Simulation summary

In the lab, InTe2Tl (I4/mcm) at ambient pressure shows a volume of 32.38 Å³/atom (diffraction). According to GGA-PBEsol, tetragonal InTe2Tl (at 4.5 GPa) has an average volume per atom of 27.8 Å^3/atom. Experiment gives F2Zn (P42/mnm) a volume of 11.55 Å³/atom (diffraction). According to rev-vdW-DF2, F2Zn [R-3m, rhombohedral] has an average volume per atom of 12.0 Å^3/atom. According to LDA, IrMoNiZn [I-4m2, tetragonal] has a density of states within about 0.2 eV of the Fermi energy of 0.754 states/eV per atom and a mean Fermi speed of 2.705 10⁵ m/s. According to SevenNet-0 (machine-learned potential), K3SbTe3 [R3m, rhombohedral] has a formation energy per atom of -0.78 eV/atom. According to r²SCAN, Be3Zn3S2Se4 [Cm] has a formation energy per atom of -0.92 eV/atom. According to HSEsol, cubic CTi2 has a density of states within about 0.4 eV of the Fermi energy of 0.346 states/eV per atom. At the HISS+SOC level, Hf2SeTe5Zr [P3m1, trigonal] (at 4 GPa) shows a density of states within about 0.2 eV of the Fermi energy of 0.159 states/eV per atom. Experiment gives unstrained Cu2HgS4Sn (I-42m) a band gap of 0.83 eV (powder, UV/Vis/NIR diffuse reflectance). According to r2SCAN+SOC, Cu2HgS4Sn [I-42m, tetragonal] (-2% uniaxial strain along [110]) has a calculated energy gap of 0.00 eV. At the GGA-PBEsol level, NP3Pt2 [P2_1, monoclinic] shows a formation energy per atom of -0.45 eV/atom. According to r²SCAN, C3MoSi2 [I-4m2, tetragonal] has a formation energy per atom of 0.16 eV/atom. At the GGA-PBEsol level, AlAsIn3Sb3 [Cm, monoclinic] (-0.5% uniaxial strain along [100]) shows an average volume per atom of 31.3 Å^3/atom. At the GGA-PBEsol level, CsIN3Rb [P42_12, tetragonal] shows an εs of 7.0.